Calculated properties

Crystal	Space group	Case	Functional	Atomic volume [Å^3/atom]	experiment
Mg3Sn	P63/mmc	-	r2SCAN	22.2	-
Ga2MoO6	Cmc21	-	r2SCAN	14.1	-
Cu5InTe4	P-42m	-	r2SCAN+rVV10	23.5	-
Cu3Os4O12	Im-3	-	r2SCAN+U	10.7	-
TaSbO5	Cc	no spin	r2SCAN+rVV10	11.6	-
RuS2 (ruthenium disulfide)	Pnnm	-	r2SCAN+rVV10	15.2	RuS2 (Pa-3): volume = 14.72 Å³/atom (diffraction)
Cu3Fe8O16Zn	P1	-	r2SCAN+U	10.6	-
AlCa2W	Imma	-	r2SCAN	29.2	-
I6Na2Se	Fddd	-	r2SCAN+rVV10	37.6	-
CTa3Ti	P2/m	-	r2SCAN	15.4	-
RhC3O6	R-3	no spin	r2SCAN+rVV10	14.8	-
Cr3Ge4Ni	R3	-	r2SCAN	13.9	-
Ba2MoN2	P-6	-	r2SCAN	27.0	-
CsPbSe4V	P21/c	-	r2SCAN+rVV10	32.3	-
CuV	Cmmm	-	r2SCAN	12.3	-
LaYMo2N6	Pc	-	r2SCAN	12.7	-